| compound | symmetry | system | method | remark | result | experiment |
|---|---|---|---|---|---|---|
| ordered Cd$_{0.5}$Zn$_{0.5}$Se$_{0.5}$Te$_{0.5}$ | R3m | - | DFT-PBEsol | - | lattice constant a 4.290 Å; lattice constant c 20.98 Å; density 5.727 g/cm³; mean distance to the nearest neighbour 2.533 Å; shortest distance between two atoms 2.437 Å | - |
| ordered Hf$_{0.25}$Zr$_{0.5}$Ti$_{0.25}$N | R3m | carbon at the nitrogen position ($\mathrm{C_{N}}$) (next to 3 Hf and 3 Ti), substituted fraction x = 1/16 | DFT-PBE | - | lattice constant a 3.194 Å; lattice constant c 31.15 Å; mean distance from the doped site to its 6 nearest neighbours 2.208 Å; change in volume per atom 0.422 % | - |
| NbSSe | P-3m1 | Fe substituting for Nb, 1 in 8 | rev-vdW-DF2 | doubtful | lattice constant a 3.358 Å; lattice constant c 12.26 Å; mean distance from the doped site to its 6 nearest neighbours 2.414 Å; change in volume per atom -1.595 % | - |
| WMoO6 | Pm | - | rVV10 | - | lattice constant a 3.876 Å; lattice constant b 3.746 Å; lattice constant c 7.290 Å | - |
| ordered Ge$_{0.25}$Si$_{0.75}$ | Pmm2 | phosphorus at the silicon position ($\mathrm{P_{Si}}$) (site 2 of 3), +1% biaxial strain in the (100) plane (cubic {110}), 1 in 24 substituted | DFT-PBEsol | - | lattice constant a 3.849 Å; lattice constant b 3.917 Å; lattice constant c 5.534 Å; mean distance from the doped site to its 4 nearest neighbours 2.353 Å; change in volume per atom -0.624 % | - |
| zinc telluride | I$\bar{4}$m2 | chlorine at the tellurium position ($\mathrm{Cl_{Te}}$), 12.5% Cl doping, +1.2% biaxial strain in the (001) plane | DFT-PBE | - | lattice constant a 4.423 Å; lattice constant c 6.053 Å; mean distance from the doped site to its 4 nearest neighbours 2.682 Å; change in volume per atom -0.182 % | - |
| PbF2 | Fm-3m | - | DFT-PBEsol | - | lattice constant a 5.891 Å | a = 5.94 Å |
| NiZnAl$_4$ | I422 | iron at the nickel position ($\mathrm{Fe_{Ni}}$), substituted fraction x = 1/4 | DFT-PBEsol | - | lattice constant a 6.068 Å; lattice constant c 4.745 Å; mean distance from the doped site to its 10 nearest neighbours 2.511 Å; change in volume per atom -0.223 % | - |
| ordered Sc$_{0.6}$Al$_{0.4}$N | R$\bar{3}$m | hafnium at the scandium position ($\mathrm{Hf_{Sc}}$) (site 1 of 2), 11.1% Hf doping | DFT-PBE | - | lattice constant a 3.085 Å; lattice constant c 37.56 Å; mean distance from the doped site to its 6 nearest neighbours 2.201 Å; change in volume per atom 0.132 % | - |
| Ga$_5$AlN$_6$ | R3 | iron at the gallium position ($\mathrm{Fe_{Ga}}$) (site 1 of 3), 10% Fe doping | DFT-r2SCAN | - | lattice constant a 5.504 Å; lattice constant c 15.49 Å; mean distance from the doped site to its 4 nearest neighbours 1.972 Å; change in volume per atom 0.281 % | - |
| ordered W$_{0.5}$Mo$_{0.5}$Se$_{1.5}$Te$_{0.5}$ | P3m1 | - | PBE+D3(BJ) | - | lattice constant a 3.329 Å; lattice constant c 25.96 Å | - |
| H$_2$CoO$_2$ | C2/m | - | rVV10 | - | lattice constant a 5.656 Å; lattice constant b 3.147 Å; lattice constant c 4.558 Å | - |
| Si$_4$C$_3$Ge | Pm | boron at the carbon position ($\mathrm{B_{C}}$) (site 3 of 3), 16.7% B doping | DFT-PBEsol | - | lattice constant a 5.517 Å; lattice constant b 3.174 Å; lattice constant c 5.796 Å; mean distance from the doped site to its 4 nearest neighbours 1.950 Å; change in volume per atom 1.795 % | - |
| W3MoS7Se | P3m1 | Sb substituting for S (site 3 of 7), 4.76% Sb | r²SCAN+D3(BJ) | - | lattice constant a 3.196 Å; lattice constant c 25.11 Å; mean distance from the doped site to its 3 nearest neighbours 2.750 Å; change in volume per atom 1.492 % | - |
| orthorhombic platinum silicide | Pnma | antimony at the silicon position ($\mathrm{Sb_{Si}}$), 25% Sb doping | DFT-PBE | - | lattice constant a 6.058 Å; lattice constant b 3.694 Å; lattice constant c 6.078 Å; mean distance from the doped site to its 8 nearest neighbours 2.857 Å; change in volume per atom 10.62 % | - |
| As2O3 | Fdd2 | - | r²SCAN+D3(BJ) | - | lattice constant a 8.523 Å; lattice constant c 4.447 Å; density 3.917 g/cm³; mean distance to the nearest neighbour 1.782 Å; mean spacing of the layers 4.426 Å | As2O3 (arsenolite, Fd-3m): density 3.86 g/cm³ (298 K) |
| NiPd2Co | P-6m2 | - | DFT-PBE | - | lattice constant a 2.698 Å; lattice constant c 8.491 Å; density 10.25 g/cm³; mean distance to the nearest neighbour 2.626 Å; mean distance from Pd to its 12 nearest neighbours 2.665 Å | - |
| TiMoSi$_4$ | F222 | tungsten at the molybdenum position ($\mathrm{W_{Mo}}$), substituted fraction x = 1/6 | DFT-PBEsol | - | lattice constant a 4.649 Å; lattice constant b 8.174 Å; lattice constant c 8.520 Å; mean distance from the doped site to its 10 nearest neighbours 2.648 Å; change in volume per atom 0.044 % | - |
| ordered Sc$_{0.6}$In$_{0.4}$N | C2/m | carbon at the nitrogen position ($\mathrm{C_{N}}$) (site 1 of 3), 6.67% C doping | DFT-PBEsol | - | lattice constant a 10.56 Å; lattice constant b 3.235 Å; lattice constant c 7.882 Å; mean distance from the doped site to its 6 nearest neighbours 2.271 Å; change in volume per atom 0.751 % | - |
| RbLuS$_2$ | R$\bar{3}$m | - | DFT-r2SCAN | - | lattice constant a 3.979 Å; lattice constant c 22.92 Å | a = 3.991 Å (X-ray diffraction) |
| C15 ZrV$_2$ | Fd$\bar{3}$m | - | DFT-r2SCAN | - | lattice constant a 7.331 Å | a = 7.439 Å (C15) |
| MoN | P63/mmc | - | DFT-PBEsol | - | lattice constant a 2.831 Å; lattice constant c 11.29 Å | - |
| PbSnO$_2$ | P4mm | - | rev-vdW-DF2 | - | lattice constant a 3.921 Å; lattice constant c 4.938 Å | - |
| chalcopyrite CdGeP2 | I-42d | - | DFT-PBEsol | - | lattice constant a 5.713 Å; lattice constant c 10.87 Å; density 4.626 g/cm³; mean distance to the nearest neighbour 2.390 Å; shortest distance between two atoms 2.342 Å | a = 5.741, c = 10.775 Å (chalcopyrite, 298 K), density 4.48 g/cm³ (chalcopyrite) |